Relaxed structures from a DFT study of Re on B's site in BAs (F-43m)

They can include metastable forms and reference structures, such as a clean host or a free molecule. Learned potentials proposed many of the starting structures, and made any amorphous part.

A periodic cell (As64B63Re, charge -1, atomic moments summing to 0.6 μB), relaxed in r2SCAN with forces of up to 0.22 eV/Å left:
128
Lattice="-9.5689 0 9.5689 0 9.5689 9.5689 -9.5689 9.5689 0" pbc="T T T"
B -2.452 2.45 0.002
As -3.586 3.584 3.584
As -5.981 5.98 3.584
As -8.375 8.372 3.584
As -10.761 10.758 3.585
B -4.784 4.783 4.782
B -7.18 7.179 4.783
B -9.568 9.566 4.783
B -4.794 9.568 4.773
B -11.956 11.955 4.781
B -7.176 11.96 4.784
As -5.982 3.583 5.979
As -8.373 5.979 5.976
As -3.586 5.98 5.98
As -10.764 8.37 5.977
As -5.981 8.371 5.977
As -13.156 10.763 5.978
As -8.373 10.762 5.978
As -10.765 13.155 5.978
B -9.562 2.448 7.114
B -2.449 9.563 7.116
B -7.18 4.782 7.177
B -9.569 7.174 7.174
B -4.783 7.179 7.178
B -11.961 9.566 7.174
B -7.177 9.567 7.174
B -14.353 11.955 7.177
B -9.568 11.96 7.174
B -11.957 14.352 7.177
As -8.374 3.582 8.372
As -10.763 5.976 8.37
As -5.98 5.978 8.369
As -13.157 8.369 8.37
As -8.372 8.37 8.37
As -3.585 8.372 8.373
As -15.549 10.758 8.372
As -10.765 10.763 8.37
As -5.979 10.761 8.371
As -13.157 13.155 8.37
As -8.372 13.156 8.37
As -10.762 15.548 8.373
B -9.569 4.779 9.566
B -4.785 4.783 9.568
B -11.96 7.174 9.566
B -7.176 7.173 9.566
B -14.352 9.566 9.566
B -9.568 9.567 9.567
B -4.782 9.567 9.566
B -16.707 11.991 9.574
B -11.961 11.96 9.567
B -7.176 11.96 9.566
B -9.569 14.35 9.566
B -4.793 14.361 9.566
B -11.995 16.706 9.575
As -10.762 3.582 10.76
As -13.158 5.979 10.762
As -8.372 5.974 10.761
As -15.55 8.372 10.759
As -10.765 8.369 10.763
As -5.978 8.369 10.762
As -13.157 10.762 10.762
As -8.371 10.764 10.763
As -3.584 10.759 10.76
As -15.53 13.172 10.759
As -10.765 13.155 10.763
As -5.98 13.156 10.763
As -13.176 15.527 10.76
As -8.375 15.549 10.758
As -17.831 10.853 10.869
As -10.857 17.823 10.876
B -11.957 4.781 11.955
B -14.352 7.179 11.955
B -9.568 7.173 11.958
B -16.709 9.572 11.994
B -11.961 9.567 11.959
B -7.175 9.566 11.959
B -19.129 11.991 11.994
B -14.351 11.961 11.959
B -9.569 11.96 11.959
B -4.782 11.955 11.954
B -11.964 14.349 11.96
B -16.743 14.351 11.959
B -7.18 14.352 11.954
B -14.354 16.742 11.96
B -9.573 16.704 11.997
B -11.994 19.125 11.995
As -10.765 5.978 13.155
As -13.158 8.37 13.154
As -8.372 8.369 13.155
As -15.533 10.761 13.17
As -10.764 10.762 13.155
As -5.979 10.763 13.154
As -17.944 13.172 13.172
As -13.158 13.155 13.152
As -8.372 13.156 13.154
As -15.549 15.546 13.153
As -10.764 15.529 13.172
As -13.175 17.942 13.173
B -11.964 11.962 14.346
B -9.57 14.361 14.343
B -16.743 16.741 14.349
B -9.567 4.783 14.35
B -11.957 7.179 14.351
B -9.569 9.566 14.351
B -4.784 9.565 14.351
B -7.18 11.955 14.351
B -14.354 14.351 14.351
B -11.963 16.743 14.352
As -10.762 8.371 15.548
As -13.19 10.757 15.512
As -8.372 10.758 15.548
As -15.551 13.153 15.546
As -10.76 13.187 15.511
As -17.943 15.529 15.528
As -13.156 15.548 15.547
As -15.531 17.941 15.528
B -14.357 11.961 16.74
B -16.743 14.35 16.741
B -11.962 14.354 16.74
B -19.129 16.707 16.71
B -14.351 16.742 16.741
B -16.708 19.125 16.71
As -10.968 10.969 17.734
As -13.192 13.189 17.943
As -15.532 15.529 17.941
As -17.831 17.829 17.851
Re -9.641 9.639 19.07
B -16.706 16.704 19.129

A periodic cell (As64B63Re, charge +1, atomic moments summing to 0.9 μB), relaxed in r2SCAN with forces of up to 0.16 eV/Å left:
128
Lattice="-9.5689 0 9.5689 0 9.5689 9.5689 -9.5689 9.5689 0" pbc="T T T"
B -2.439 2.439 0.013
B -4.783 4.782 0.009
B -7.128 7.129 0.011
B -2.436 0.01 2.438
B -4.787 2.392 2.396
B -0.011 2.439 2.442
B -7.176 4.782 2.395
B -2.393 4.787 2.396
B -9.561 7.133 2.438
B -4.782 7.175 2.395
B -7.129 9.557 2.441
As -3.589 3.589 3.59
As -5.981 5.981 3.59
As -8.373 8.372 3.601
As -10.767 10.764 3.6
B -4.783 0.004 4.785
B -7.176 2.392 4.784
B -9.563 4.785 4.785
B -4.785 4.784 4.786
B -0.005 4.783 4.786
B -11.961 7.176 4.791
B -7.176 7.175 4.789
B -2.392 7.176 4.784
B -9.569 9.568 4.791
B -4.785 9.56 4.786
B -11.962 11.961 4.789
B -7.176 11.961 4.792
As -5.981 3.589 5.982
As -8.373 5.981 5.984
As -3.589 5.981 5.982
As -10.766 8.373 5.985
As -5.982 8.371 5.984
As -13.158 10.766 5.983
As -8.374 10.765 5.985
As -10.767 13.157 5.984
B -7.131 0.007 7.133
B -9.56 2.439 7.132
B -0.008 7.129 7.132
B -2.44 9.557 7.131
B -11.962 4.789 7.177
B -7.176 4.786 7.178
B -14.348 7.175 7.177
B -9.568 7.177 7.179
B -4.787 7.174 7.178
B -11.961 9.569 7.178
B -7.176 9.568 7.179
B -14.352 11.961 7.177
B -9.57 11.96 7.179
B -4.789 11.961 7.178
B -7.175 14.347 7.178
B -11.962 14.351 7.178
As -8.373 3.598 8.376
As -10.766 5.983 8.375
As -5.982 5.981 8.374
As -13.156 8.373 8.374
As -8.373 8.373 8.375
As -3.599 8.373 8.376
As -15.542 10.765 8.375
As -10.766 10.765 8.375
As -5.983 10.765 8.374
As -13.158 13.156 8.373
As -8.373 13.155 8.375
As -10.765 15.54 8.376
B -7.133 2.436 9.563
B -9.569 4.788 9.571
B -4.784 4.783 9.565
B -2.436 7.134 9.562
B -11.961 7.176 9.571
B -7.176 7.176 9.57
B -14.349 9.568 9.57
B -9.569 9.568 9.571
B -4.788 9.569 9.571
B -11.961 11.961 9.57
B -7.176 11.96 9.571
B -9.568 14.349 9.571
As -10.766 3.598 10.768
As -13.157 5.981 10.768
As -8.374 5.983 10.767
As -15.539 8.372 10.766
As -10.766 8.373 10.767
As -5.983 8.373 10.767
As -13.156 10.765 10.767
As -8.373 10.765 10.767
As -3.598 10.766 10.768
As -15.528 13.18 10.771
As -10.765 13.155 10.766
As -5.982 13.156 10.768
As -13.18 15.527 10.77
As -8.373 15.541 10.767
As -17.806 10.905 10.913
As -10.897 17.812 10.902
B -7.176 4.789 11.963
B -9.569 7.176 11.962
B -4.789 7.176 11.963
B -11.961 9.568 11.963
B -7.176 9.569 11.963
B -14.348 11.961 11.963
B -9.568 11.96 11.963
B -11.961 14.348 11.963
As -10.766 5.982 13.159
As -13.156 8.371 13.158
As -8.373 8.373 13.156
As -15.526 10.77 13.183
As -10.765 10.765 13.157
As -5.982 10.765 13.159
As -17.938 13.181 13.182
As -13.157 13.158 13.159
As -8.372 13.156 13.159
As -15.55 15.55 13.159
As -10.768 15.528 13.18
As -13.18 17.939 13.181
B -7.176 7.176 14.35
B -11.962 11.961 14.35
B -9.568 9.568 14.351
B -14.353 14.352 14.355
As -10.764 8.373 15.542
As -13.181 10.769 15.527
As -8.372 10.764 15.543
As -10.769 13.181 15.527
As -17.939 15.526 15.527
As -15.526 17.939 15.527
As -15.549 13.157 15.551
As -13.157 15.55 15.55
As -10.911 10.91 17.801
As -17.799 17.796 17.802
As -13.181 13.181 17.939
As -15.524 15.524 17.94
Re -9.565 9.571 19.129

A periodic cell (As27B26Re, charge +1, net moment 1 μB), relaxed in HSE06 with forces of up to 0.25 eV/Å left:
54
Lattice="-7.1767 0 7.1767 0 7.1767 7.1767 -7.1767 7.1767 0" pbc="T T T"
Re -7.186 7.166 0.115
B -0.025 2.421 2.424
B -2.401 4.773 2.38
B -4.748 7.151 2.427
As -3.598 3.58 3.571
As -5.993 5.978 3.584
As -8.379 8.359 3.584
B -0.023 4.755 4.745
B -2.418 7.151 4.748
B -2.4 2.384 4.773
B -4.795 4.777 4.773
B -7.186 7.169 4.783
B -4.793 9.562 4.783
As -5.997 3.59 5.96
As -8.383 5.972 5.968
As -3.608 5.98 5.96
As -10.764 8.358 5.959
As -5.989 8.366 5.968
As -8.374 10.748 5.96
B -4.76 2.418 7.126
B -2.435 4.743 7.126
B -7.185 4.778 7.168
B -9.576 7.169 7.168
B -4.796 7.169 7.169
B -7.186 9.56 7.168
B -2.426 9.584 7.175
B -4.769 11.931 7.175
As -8.378 3.583 8.354
As -10.766 5.973 8.355
As -5.991 5.974 8.356
As -8.381 8.364 8.356
As -3.605 8.365 8.355
As -10.774 10.757 8.362
As -5.993 10.755 8.354
As -12.981 8.542 8.525
As -8.566 12.974 8.524
B -4.801 4.782 9.561
B -7.185 7.169 9.554
B -2.447 7.187 9.604
B -9.571 9.556 9.561
B -4.794 9.565 9.556
B -7.171 11.917 9.6
As -8.381 5.97 10.736
As -5.989 8.368 10.736
As -10.76 8.365 10.766
As -8.381 10.75 10.762
As -13.168 10.765 10.762
As -10.788 13.15 10.766
B -4.777 7.186 11.925
B -7.172 9.583 11.921
B -9.579 11.953 11.959
As -8.481 8.469 13.012
As -13.068 13.047 13.013
As -10.774 10.757 13.147

A periodic cell (As27B26Re), relaxed in HSE06:
54
Lattice="-7.1767 0 7.1767 0 7.1767 7.1767 -7.1767 7.1767 0" pbc="T T T"
Re -7.185 7.169 0.034
B -0.018 2.419 2.419
B -2.399 4.778 2.385
B -4.76 7.154 2.419
As -3.598 3.581 3.578
As -5.994 5.975 3.58
As -8.378 8.363 3.579
B -4.797 4.779 4.782
B -0.005 4.753 4.753
B -7.186 7.169 4.78
B -2.423 7.167 4.755
B -9.575 9.559 4.782
B -4.794 9.56 4.777
As -5.998 3.582 5.968
As -8.383 5.973 5.968
As -3.6 5.979 5.968
As -10.772 8.359 5.968
As -5.989 8.365 5.967
As -8.374 10.756 5.967
B -4.769 2.41 7.154
B -7.186 4.779 7.171
B -2.425 4.752 7.154
B -9.577 7.168 7.172
B -4.794 7.17 7.171
B -7.185 9.559 7.171
B -4.757 11.916 7.157
As -8.383 3.581 8.353
As -10.773 5.968 8.353
As -5.991 5.975 8.36
As -8.38 8.363 8.36
As -3.599 8.369 8.353
As -10.774 10.757 8.353
As -5.988 10.756 8.353
As -13.032 8.498 8.505
As -8.516 13.017 8.505
B -4.796 4.78 9.561
B -7.186 7.168 9.563
B -2.435 7.184 9.596
B -9.575 9.558 9.561
B -4.796 9.56 9.562
B -7.176 11.918 9.596
As -8.379 5.973 10.753
As -10.767 8.358 10.757
As -5.993 8.365 10.752
As -13.172 10.764 10.755
As -8.376 10.75 10.755
As -10.782 13.157 10.757
B -4.771 7.172 11.931
B -7.189 9.586 11.93
B -9.577 11.954 11.953
As -8.502 8.488 13.035
As -13.045 13.028 13.035
As -10.774 10.757 13.142
B -9.614 9.598 14.334

A periodic cell (As27B26Re, charge -1, net moment 1 μB), relaxed in HSE06 with forces of up to 0.11 eV/Å left:
54
Lattice="-7.1767 0 7.1767 0 7.1767 7.1767 -7.1767 7.1767 0" pbc="T T T"
B -2.396 4.783 2.393
B -4.782 7.173 2.406
B -7.18 9.576 2.407
As -3.596 3.582 3.586
As -5.993 5.976 3.576
As -8.378 8.362 3.576
B -4.799 4.783 4.788
B -7.184 7.17 4.783
B -2.44 7.181 4.755
B -9.573 9.555 4.788
B -4.79 9.564 4.784
B -7.172 11.909 4.754
As -5.994 3.581 5.974
As -8.38 5.975 5.976
As -3.596 5.978 5.975
As -10.775 8.36 5.974
As -5.988 8.366 5.975
As -8.376 10.758 5.974
B -4.78 2.4 7.174
B -7.186 4.777 7.178
B -2.417 4.759 7.174
B -9.579 7.168 7.179
B -4.791 7.172 7.179
B -7.184 9.562 7.179
B -2.445 9.608 7.174
B -4.75 11.906 7.174
As -8.38 3.577 8.365
As -10.779 5.973 8.364
As -5.988 5.975 8.37
As -13.098 8.437 8.448
As -8.381 8.366 8.37
As -3.591 8.367 8.367
As -10.775 10.757 8.352
As -5.989 10.762 8.367
As -8.454 13.074 8.451
B -4.792 4.775 9.568
B -7.185 7.17 9.576
B -9.58 9.563 9.568
B -4.799 9.555 9.572
B -7.193 11.937 9.586
B -9.592 14.341 9.586
As -10.782 8.358 10.749
As -13.172 10.748 10.748
As -8.376 5.977 10.773
As -5.995 8.362 10.775
As -8.376 10.766 10.75
As -10.767 13.156 10.752
B -7.201 9.604 11.933
B -11.934 14.332 11.935
B -9.579 11.952 11.962
As -8.562 8.551 13.031
As -12.99 12.961 13.032
As -10.773 10.758 13.16
Re -7.188 7.166 14.215

A periodic cell (As27B26Re, charge -2), relaxed in HSE06 with forces of up to 0.17 eV/Å left:
54
Lattice="-7.1767 0 7.1767 0 7.1767 7.1767 -7.1767 7.1767 0" pbc="T T T"
B -2.409 2.411 0.098
B -4.77 2.374 2.4
B -7.179 4.824 2.372
B -2.374 4.772 2.398
B -9.557 7.138 2.438
B -4.823 7.182 2.372
B -7.136 9.561 2.439
As -3.572 3.574 3.6
As -5.972 5.974 3.579
As -8.351 8.353 3.604
B -7.078 2.431 4.754
B -9.543 4.76 4.82
B -4.774 4.775 4.81
B -11.924 7.135 4.794
B -2.43 7.08 4.753
B -7.156 7.159 4.811
B -9.548 9.549 4.811
B -4.756 9.548 4.82
B -7.134 11.923 4.792
As -5.94 3.567 6
As -3.566 5.942 6
As -8.35 5.963 6.004
As -10.753 8.352 5.997
As -5.959 8.354 6.004
As -8.351 10.754 5.996
B -7.153 4.756 7.205
B -9.554 7.161 7.203
B -4.754 7.155 7.205
B -11.931 9.558 7.219
B -7.159 9.556 7.202
B -9.557 11.931 7.218
As -8.348 3.559 8.407
As -10.779 5.973 8.376
As -5.952 5.955 8.398
As -13.183 8.378 8.363
As -8.352 8.355 8.395
As -3.558 8.35 8.408
As -10.737 10.738 8.385
As -5.971 10.781 8.377
As -8.377 13.178 8.365
B -7.154 7.156 9.601
B -9.544 9.548 9.606
B -11.929 11.931 9.603
As -10.796 8.317 10.74
As -8.313 10.799 10.74
As -8.351 5.942 10.779
As -5.941 8.353 10.781
As -13.134 10.74 10.79
As -10.738 13.136 10.791
As -8.849 8.857 12.68
As -13.161 13.156 13.139
As -10.787 10.793 13.217
Re -7.523 7.516 13.987
B -11.988 11.989 14.337

A periodic cell (As27B26Re, charge +4), relaxed in HSE06 with forces of up to 0.15 eV/Å left:
54
Lattice="-7.1767 0 7.1767 0 7.1767 7.1767 -7.1767 7.1767 0" pbc="T T T"
B -2.394 2.41 0.047
B -4.772 4.783 0.043
B -2.395 0.043 2.418
B -4.789 2.39 2.408
B -2.437 4.749 2.354
B -7.139 4.785 2.417
As -3.598 3.582 3.58
As -5.971 6.011 3.596
As -8.344 8.387 3.598
B -2.421 2.371 4.748
B -4.806 4.764 4.748
B -0.064 4.766 4.719
B -2.401 7.122 4.737
B -4.767 0.042 4.799
B -7.134 2.415 4.799
B -9.549 4.804 4.811
B -7.163 7.192 4.8
B -4.762 9.589 4.841
As -5.967 3.619 5.997
As -8.351 6.003 5.992
As -3.736 5.966 5.998
Re -1.131 6.038 6.007
As -10.74 8.384 5.997
As -5.97 8.382 5.994
As -8.393 10.611 5.998
B -4.756 2.422 7.15
B -7.165 4.805 7.187
B -2.417 4.767 7.154
B -9.55 7.187 7.185
B -4.788 7.22 7.223
B -7.136 9.563 7.222
As -8.344 3.609 8.379
As -10.751 6.009 8.371
As -5.966 5.994 8.377
As -13.099 8.441 8.422
As -8.361 8.383 8.377
As -3.58 8.391 8.395
As -5.968 10.774 8.394
As -10.767 10.76 8.456
As -8.356 13.178 8.508
B -7.177 2.423 9.592
B -4.769 4.841 9.595
B -11.936 7.174 9.587
B -7.141 7.21 9.554
B -9.513 9.583 9.596
As -8.379 5.973 10.583
As -10.761 8.443 10.778
As -5.977 8.379 10.783
As -13.089 10.769 10.781
As -8.357 10.792 10.797
As -10.738 13.171 10.796
As -8.297 8.512 13.243
As -10.733 10.796 13.177
As -13.026 13.229 13.237

A periodic cell (As27B26Re, charge +2, net moment 2 μB), relaxed in HSE06:
54
Lattice="-7.1767 0 7.1767 0 7.1767 7.1767 -7.1767 7.1767 0" pbc="T T T"
B -2.415 2.416 0.007
B -4.761 4.763 0.007
Re -7.176 7.178 0.175
B -2.438 0.038 2.431
B -4.781 2.398 2.388
B -0.026 2.443 2.433
B -7.149 4.735 2.433
B -2.394 4.781 2.388
B -4.738 7.141 2.431
As -3.588 3.589 3.577
As -5.988 5.985 3.595
As -8.364 8.371 3.595
B -4.766 0.039 4.757
B -7.149 2.406 4.76
B -2.389 2.396 4.776
B -9.565 4.788 4.79
B -4.786 4.783 4.776
B -0.027 4.772 4.76
B -2.41 7.139 4.757
B -7.176 7.178 4.789
B -4.787 9.568 4.79
As -5.989 3.606 5.967
As -8.37 5.983 5.975
As -3.609 5.986 5.966
As -10.743 8.37 5.966
As -5.981 8.372 5.974
As -8.364 10.75 5.967
B -4.743 2.433 7.118
B -2.432 4.746 7.118
B -7.176 4.792 7.174
B -9.563 7.177 7.174
B -4.789 7.179 7.174
B -7.176 9.564 7.174
As -8.371 3.602 8.357
As -10.75 5.978 8.357
As -5.983 5.987 8.361
As -8.368 8.369 8.361
As -3.602 8.377 8.357
As -10.764 10.766 8.384
As -5.981 10.754 8.357
As -12.943 8.583 8.555
As -8.585 12.948 8.555
B -4.795 4.798 9.568
B -7.176 7.178 9.561
B -9.557 9.557 9.568
As -8.372 5.979 10.738
As -5.98 8.377 10.738
As -10.748 8.377 10.777
As -8.376 10.748 10.777
As -13.153 10.785 10.777
As -10.781 13.156 10.777
As -8.473 8.464 13.021
As -13.056 13.069 13.021
As -10.764 10.766 13.146

A periodic cell (As27B26Re, charge +3, net moment 1 μB), relaxed in HSE06:
54
Lattice="-7.1767 0 7.1767 0 7.1767 7.1767 -7.1767 7.1767 0" pbc="T T T"
B -2.414 2.398 0.032
B -4.798 4.768 0.045
B -4.756 2.408 2.362
B -0.025 2.403 2.412
B -2.397 4.781 2.404
B -4.781 7.15 2.414
As -3.589 3.583 3.577
As -6.005 5.973 3.589
As -8.373 8.346 3.582
B -2.373 2.401 4.741
B -4.765 4.801 4.747
B -9.591 4.771 4.836
B -0.047 4.763 4.807
B -2.419 7.139 4.796
B -7.188 7.163 4.795
B -4.805 9.557 4.81
Re -6.022 1.145 6.008
As -5.947 3.731 6.006
As -8.381 5.974 5.993
As -3.61 5.966 5.992
As -10.621 8.405 6.01
As -5.999 8.354 5.989
As -8.393 10.732 5.99
B -4.736 2.433 7.16
B -7.212 4.788 7.217
B -2.418 4.753 7.154
B -9.568 7.138 7.22
B -4.804 7.164 7.185
B -7.191 9.545 7.188
As -8.389 3.579 8.385
As -10.781 5.965 8.389
As -5.992 5.972 8.38
As -3.598 8.347 8.369
As -8.389 8.36 8.382
As -6.005 10.739 8.383
As -8.398 13.088 8.395
As -13.159 8.372 8.49
As -10.755 10.78 8.465
B -4.831 4.782 9.603
B -7.222 7.134 9.558
B -2.399 7.177 9.565
B -9.578 9.524 9.602
B -7.177 11.932 9.586
As -5.997 8.372 10.597
As -8.391 5.967 10.785
As -10.786 8.363 10.797
As -13.173 10.754 10.802
As -8.421 10.772 10.784
As -10.761 13.115 10.78
B -4.8 7.212 11.912
B -7.173 9.55 11.913
As -8.5 8.315 13.223
As -10.8 10.75 13.181
As -13.291 13.034 13.3

A periodic cell (As27B26Re, charge +1, net moment 1 μB), relaxed in DD-RSH-CAM with forces of up to 0.32 eV/Å left:
54
Lattice="-7.1767 0 7.1767 0 7.1767 7.1767 -7.1767 7.1767 0" pbc="T T T"
Re -7.186 7.166 0.126
B -0.026 2.42 2.424
B -2.401 4.773 2.379
B -4.748 7.151 2.427
As -3.598 3.58 3.57
As -5.993 5.979 3.584
As -8.378 8.358 3.584
B -0.024 4.756 4.745
B -2.416 7.151 4.749
B -2.4 2.384 4.773
B -4.795 4.778 4.773
B -7.186 7.169 4.784
B -4.793 9.562 4.783
As -5.998 3.591 5.959
As -8.383 5.972 5.968
As -3.608 5.981 5.959
As -10.764 8.357 5.958
As -5.989 8.366 5.968
As -8.373 10.747 5.96
B -4.759 2.418 7.124
B -2.435 4.743 7.124
B -7.186 4.778 7.168
B -9.576 7.169 7.168
B -4.796 7.169 7.169
B -7.186 9.56 7.169
B -2.424 9.582 7.174
B -4.771 11.933 7.174
As -8.378 3.583 8.353
As -10.766 5.973 8.354
As -5.991 5.974 8.355
As -8.381 8.364 8.355
As -3.605 8.365 8.354
As -10.774 10.757 8.363
As -5.993 10.756 8.353
As -12.98 8.542 8.523
As -8.567 12.974 8.522
B -4.801 4.782 9.562
B -7.185 7.169 9.554
B -2.447 7.187 9.604
B -9.57 9.556 9.561
B -4.794 9.565 9.555
B -7.17 11.918 9.6
As -8.381 5.97 10.735
As -5.99 8.368 10.736
As -10.759 8.365 10.767
As -8.38 10.75 10.762
As -13.168 10.765 10.762
As -10.79 13.15 10.767
B -4.779 7.187 11.926
B -7.171 9.583 11.921
B -9.579 11.953 11.959
As -8.475 8.465 13.015
As -13.074 13.051 13.016
As -10.774 10.757 13.147

A periodic cell (As27B26Re), relaxed in DD-RSH-CAM:
54
Lattice="-7.1767 0 7.1767 0 7.1767 7.1767 -7.1767 7.1767 0" pbc="T T T"
Re -7.185 7.169 0.038
B -0.019 2.419 2.419
B -2.399 4.778 2.385
B -4.76 7.153 2.419
As -3.598 3.581 3.577
As -5.994 5.975 3.58
As -8.378 8.363 3.579
B -4.797 4.779 4.782
B -0.005 4.754 4.754
B -7.186 7.169 4.78
B -2.422 7.167 4.756
B -9.575 9.559 4.782
B -4.794 9.561 4.777
As -5.999 3.582 5.967
As -8.383 5.973 5.968
As -3.6 5.979 5.967
As -10.771 8.358 5.968
As -5.989 8.365 5.967
As -8.374 10.756 5.967
B -4.769 2.41 7.153
B -7.186 4.779 7.172
B -2.425 4.752 7.153
B -9.577 7.168 7.172
B -4.794 7.17 7.171
B -7.185 9.559 7.171
As -8.383 3.581 8.352
As -10.773 5.968 8.352
As -5.991 5.976 8.359
As -8.38 8.363 8.359
As -3.599 8.369 8.352
As -10.774 10.757 8.354
As -5.988 10.757 8.352
As -13.032 8.498 8.504
As -8.516 13.017 8.504
B -4.797 4.78 9.561
B -7.186 7.168 9.564
B -2.435 7.185 9.596
B -9.575 9.558 9.561
B -4.796 9.56 9.561
B -7.175 11.919 9.596
As -8.379 5.973 10.753
As -10.766 8.358 10.757
As -5.993 8.365 10.752
As -13.172 10.764 10.755
As -8.376 10.75 10.755
As -10.782 13.157 10.757
B -4.772 7.172 11.932
B -7.189 9.585 11.931
B -9.577 11.954 11.953
As -8.5 8.485 13.038
As -13.048 13.03 13.037
As -10.774 10.757 13.142
B -9.614 9.598 14.334
B -11.935 11.917 14.334

A periodic cell (As27B26Re, charge -1, net moment 1 μB), relaxed in DD-RSH-CAM:
54
Lattice="-7.1767 0 7.1767 0 7.1767 7.1767 -7.1767 7.1767 0" pbc="T T T"
B -2.396 4.783 2.393
B -4.782 7.173 2.406
B -7.18 9.576 2.407
As -3.596 3.582 3.586
As -5.993 5.976 3.576
As -8.378 8.362 3.576
B -4.799 4.783 4.788
B -7.184 7.17 4.783
B -2.44 7.181 4.755
B -9.573 9.555 4.788
B -4.79 9.564 4.784
B -7.172 11.909 4.754
As -5.994 3.581 5.974
As -8.38 5.975 5.976
As -3.596 5.978 5.975
As -10.775 8.36 5.974
As -5.988 8.366 5.975
As -8.376 10.758 5.974
B -4.78 2.4 7.174
B -7.186 4.777 7.178
B -2.417 4.759 7.174
B -9.579 7.168 7.179
B -4.791 7.172 7.179
B -7.184 9.562 7.179
B -2.445 9.608 7.174
B -4.75 11.906 7.174
As -8.38 3.577 8.365
As -10.779 5.973 8.364
As -5.988 5.975 8.37
As -13.098 8.437 8.448
As -8.381 8.366 8.37
As -3.591 8.367 8.367
As -10.775 10.757 8.352
As -5.989 10.762 8.367
As -8.454 13.074 8.451
B -4.792 4.775 9.568
B -7.185 7.17 9.576
B -9.58 9.563 9.568
B -4.799 9.555 9.572
B -7.193 11.937 9.586
B -9.592 14.341 9.586
As -10.782 8.358 10.749
As -13.172 10.748 10.748
As -8.376 5.977 10.773
As -5.995 8.362 10.775
As -8.376 10.766 10.75
As -10.767 13.156 10.752
B -7.201 9.604 11.933
B -11.934 14.332 11.935
B -9.579 11.952 11.962
As -8.562 8.551 13.031
As -12.99 12.961 13.032
As -10.773 10.758 13.16
Re -7.188 7.166 14.215

A periodic cell (As27B26Re, charge -2), relaxed in DD-RSH-CAM with forces of up to 0.16 eV/Å left:
54
Lattice="-7.1767 0 7.1767 0 7.1767 7.1767 -7.1767 7.1767 0" pbc="T T T"
B -2.41 2.413 0.097
B -4.77 2.374 2.4
B -7.179 4.825 2.372
B -2.374 4.772 2.398
B -9.555 7.138 2.437
B -4.824 7.182 2.372
B -7.136 9.559 2.439
As -3.573 3.574 3.6
As -5.972 5.974 3.579
As -8.35 8.353 3.604
B -7.079 2.432 4.753
B -9.543 4.76 4.821
B -4.774 4.775 4.811
B -11.924 7.134 4.795
B -2.431 7.08 4.752
B -7.155 7.159 4.811
B -9.548 9.549 4.811
B -4.756 9.548 4.821
B -7.133 11.923 4.793
As -5.941 3.566 6
As -3.566 5.942 6
As -8.35 5.963 6.004
As -10.753 8.352 5.996
As -5.959 8.354 6.004
As -8.351 10.754 5.995
B -7.153 4.756 7.206
B -9.554 7.161 7.204
B -4.754 7.155 7.206
B -11.932 9.557 7.219
B -7.158 9.556 7.203
B -9.556 11.932 7.218
As -8.348 3.558 8.406
As -10.78 5.973 8.376
As -5.952 5.955 8.398
As -13.186 8.375 8.36
As -8.352 8.355 8.396
As -3.556 8.351 8.407
As -10.737 10.737 8.385
As -5.97 10.781 8.377
As -8.374 13.18 8.362
B -7.154 7.156 9.602
B -9.544 9.548 9.607
B -11.929 11.931 9.603
As -10.795 8.319 10.74
As -8.315 10.799 10.741
As -8.351 5.942 10.779
As -5.941 8.353 10.781
As -13.134 10.74 10.789
As -10.738 13.136 10.79
As -8.851 8.858 12.679
As -13.162 13.157 13.142
As -10.786 10.793 13.215
Re -7.522 7.513 13.989
B -11.988 11.989 14.336

A periodic cell (As27B26Re, charge +4), relaxed in DD-RSH-CAM with forces of up to 0.11 eV/Å left:
54
Lattice="-7.1767 0 7.1767 0 7.1767 7.1767 -7.1767 7.1767 0" pbc="T T T"
B -2.393 2.409 0.046
B -4.775 4.784 0.041
B -2.395 0.042 2.418
B -4.79 2.389 2.408
B -2.438 4.749 2.354
B -7.141 4.785 2.416
As -3.599 3.582 3.58
As -5.972 6.011 3.594
As -8.343 8.387 3.598
B -2.419 2.372 4.747
B -4.804 4.768 4.747
B -0.058 4.768 4.72
B -2.398 7.129 4.74
B -4.767 0.044 4.801
B -7.13 2.416 4.802
B -9.55 4.802 4.81
B -7.164 7.191 4.798
B -4.763 9.588 4.841
As -5.964 3.622 5.997
As -8.35 6.003 5.993
As -3.736 5.969 5.998
Re -1.136 6.032 6.001
As -10.737 8.386 5.997
As -5.971 8.381 5.994
As -8.391 10.611 5.999
B -4.754 2.424 7.15
B -7.165 4.804 7.187
B -2.42 4.766 7.156
B -9.551 7.186 7.185
B -4.789 7.219 7.223
B -7.136 9.562 7.222
As -8.345 3.61 8.38
As -10.752 6.009 8.371
As -5.967 5.994 8.377
As -13.105 8.435 8.409
As -8.361 8.382 8.378
As -3.58 8.39 8.395
As -5.968 10.774 8.394
As -10.766 10.76 8.457
As -8.356 13.179 8.505
B -7.176 2.421 9.589
B -4.769 4.84 9.595
B -11.937 7.176 9.585
B -7.142 7.208 9.554
B -9.513 9.582 9.597
As -8.379 5.973 10.584
As -10.762 8.442 10.778
As -5.977 8.379 10.783
As -13.089 10.767 10.782
As -8.357 10.791 10.799
As -10.738 13.171 10.798
As -10.733 10.797 13.178
As -13.028 13.238 13.245
As -8.287 8.51 13.251
